Simulation summary

[rev-vdW-DF2] orthorhombic TlI, nanosheet, 1-layer slab: ⟨dNN⟩ = 3.309 angstrom, thickness t measured between outermost atomic centres = 3.476 angstrom, lattice parameter a = 4.928 angstrom
[DFT-PBE] CdP2 (Pna21), (010) surface, 5.5 Å film: surface formation energy = 0.62 J/m^2
[PBE+D3(BJ)] Cs2Se (Pnma), neutral H interstitial, 24-atom cell, Cs-rich (remark: doubtful: it includes the strain energy of another functional's geometry): ΔEf = 1.47 eV
[r2SCAN+rVV10] C49 TiSi2 (Cmcm), (001) surface, 8.9 Å film (remark: doubtful): electronic density of states near the Fermi level (within about 0.2 eV) = 0.312 states/eV per atom
[SevenNet-l3i5 (machine-learned potential)] Cd₂Zn₂SeTe₃ (R3m), (11-20) slab, slab thickness = 4.4 Å: surface formation energy = 0.16 J/m^2
[DFT-PBE] thortveitite-type Cu₂P₂O₇, (110) slab, slab thickness = 10.4 Å (remark: doubtful): workfunction = 6.49 eV
[DFT-PBE] MgSnO3 (C2/m), (001) surface, 12.0 Å film: calculated Eg (direct) = 1.758 eV
[DFT (LDA)] Cu2Bi2Al2S3Cl8 (P63/m), Sn substituting for Bi, 1 in 4 (remark: doubtful): total magnetization of the cell = 0.186 μB, largest atomic spin magnetic moment = 0.045 μB
[DFT-PBE] Ta2VC3 (Immm), (010) surface, 8.7 Å film: calculated bandgap energy = 0.00 eV
[DFT-PBEsol] rutile CoF₂, (100) slab, slab thickness = 4.6 Å: ionization potential = 5.63 eV
[DFT-PBE] InAlO3 (Cc), (010) surface, 9.2 Å film: ionization potential = 6.56 eV
[DFT-r2SCAN] Mg₃ZnO₄ (Cmmm): lattice parameter a = 5.959 angstrom, lattice constant b = 8.430 angstrom, lattice parameter c = 2.985 angstrom, ρ = 4.481 g/cm3, ⟨dNN⟩ = 2.096 angstrom, mean Mg–neighbor distance (6 nearest neighbors) = 2.100 angstrom
[PET-OMAD-S (machine-learned potential)] AuCu₃Sn₄ (P2/m), neutral vacant gold site, relative to the pure elements, supercell of 32 atoms: ΔEf = 0.94 eV
[DFT-PBEsol] CuPt-ordered In2AsSb (R3m), (11-20) surface, 4.5 Å film: calculated bandgap energy = 1.25 eV [lab value: InAs0.50Sb0.50 (alloy, zinc blende, F-43m): band gap = 0.11 eV (film, 5 K, magneto-infrared transmission)]
[DFT-r2SCAN] TaMoSe₄, neutral vacant selenium site (next to 2 Mo and 1 Ta) in a sheet, 36-atom supercell: workfunction = 5.36 eV
[DFT-PBE] Al₆P₃Sb₂As (C2), (100) slab, slab thickness = 18.4 Å: surface formation energy = 0.61 J/m^2
[r2SCAN+rVV10] SnO₂ (P3₂21), (0001) slab, slab thickness = 10.6 Å: calculated bandgap energy = 2.12 eV [lab value: SnO2 (P42/mnm): band gap = 3.5 eV (n-type electrode)]
[HSE06@PBE] CsBiF6, (11-20) film, about 8 Å thick, with Br for the outermost F: calculated bandgap energy = 3.12 eV
[DFT (LDA)] MgZnO2 (P-4m2), neutral Zn vacancy, 32-atom cell: average outward displacement of the defect's nearest neighbors = 0.234 angstrom, maximum change in position of a host atom = 0.238 angstrom
[DFT-PBE] PtNiGeSi (P2₁/m), (010) slab, slab thickness = 5.4 Å: electronic density of states near the Fermi level (within about 0.2 eV) = 0.579 states/eV per atom
[DFT-PBEsol] LiAg₂Br₃ (Cmmm), (100) slab, slab thickness = 8.4 Å: ionization potential = 5.04 eV
[HSE06@PBE] BiSbTe₃ (R3m), nanosheet, 2L (remark: doubtful): ionization potential = 4.81 eV
[DFT-PBEsol] TaNb₃O₁₀ (Pm): mixing enthalpy with respect to Pmmn Ta₂O₅ and Pmmn Nb₂O₅ = 1.025 meV/atom
[PBEsol+D3(BJ)] MgCu₅S₆ (Cm), aluminum substituting for copper (site 1 of 5), x_Al = 6.67%: electronic density of states near the Fermi level (within about 0.4 eV) = 0.708 states/eV per atom